formula, system, experimental value, method, result
double perovskite lanthanum magnesium titanate, single point on the r2SCAN geometry, -, PBEsol-1/2, calculated minimum direct band gap 4.85 eV
enargite-type copper(I) tetrathiophosphate, -, volume 17.52 Å³/atom (diffraction), r2SCAN+D4, volume per atom 17 A^3/atom